At the DFT (PBEsol) level, CuPt-ordered InGaSb2 (under biaxial strain of -2% in the (11-20) plane) shows a density of states within about 0.2 eV of the Fermi level of 0.031 states/eV per atom, an energy relative to the unstrained cell of 7.407 meV/atom and a mean in-plane stress, positive in tension of -1.896 GPa.
According to DFT (PBEsol), TaNbAsP in Imm2, #44 (under biaxial strain of -1.5% in the (010) plane) has a lattice constant a of 3.310 Å, a lattice constant b of 3.438 Å, a lattice constant c of 11.29 Å, a density of 9.816 g/cm³, a mean distance to the nearest neighbour of 2.526 Å and a shortest distance from P to its first shell of neighbours of 2.492 Å.
At the r2SCAN+SOC level, Zn2SeTe in R3m, #160 shows a volume of 25.6 Å³/atom.
According to PET-MAD-S 1.6 (machine-learned potential), Ni2GaSb in Pmn21 (+3.6% biaxial strain in the (001) plane) has a volume of 14.9 Å³/atom.
At the DFT-LDA level, rutile titanium dioxide in P42/mnm, #136 shows a calculated band gap of 1.78 eV. Experiment gives it a band gap of 3.03 eV (rutile, bulk).
According to DFT (PBEsol), InOF in Fddd (+2.25% shear strain between [100] and [010]) has an energy relative to the unstrained cell of 1.425 meV/atom and a shear stress of 1.616 GPa.
At the rev-vdW-DF2 level, Ta4MoN4Cl4 in P3m1, #156 shows a volume of 16.7 Å³/atom.
At the DFT (PBE) level, CdZnTe2 in R3m, #160 shows a mean electron effective mass of 0.06 m_e.
At the PET-OMat-S (machine-learned potential) level, rhombohedral lanthanum aluminate (under biaxial strain of +3% in the (11-20) plane) shows a volume of 11.6 Å³/atom. In experiments on unstrained LaAlO3 (R-3c), the volume is 10.85 Å³/atom (diffraction).
At the GFN1-xTB (tight binding) level, WMo3S6Se2 in Pm, #6 (remark: doubtful: it relaxed to a cell whose proportions differ from the given one's by over 8%) shows a calculated band gap of 1.11 eV.
According to GLLB-SC, Al2GeSiO7 in Cm, #8 (under biaxial strain of -2.25% in the (001) plane) has a calculated band gap of 6.60 eV.
At the r2SCAN meta-GGA level, GeBi3SbSe7 in P3m1 shows a mean electron effective mass of 0.18 m_e.